CaNi4B (P6/mmm): theory against experiment

Lattice constant a: calculated: DFT (r2SCAN) 4.994 Å; DFT-PBE 5.028 Å | measured: 5.066 Å (diffraction)
Lattice constant c: calculated: DFT-PBE 6.839 Å; DFT (r2SCAN) 6.777 Å | measured: 6.844 Å (diffraction)
Volume: calculated: DFT (r2SCAN) 12.2 Å³/atom; DFT-PBE 12.48 Å³/atom; DFT-PBEsol 12.04 Å³/atom | measured: 12.68 Å³/atom (diffraction)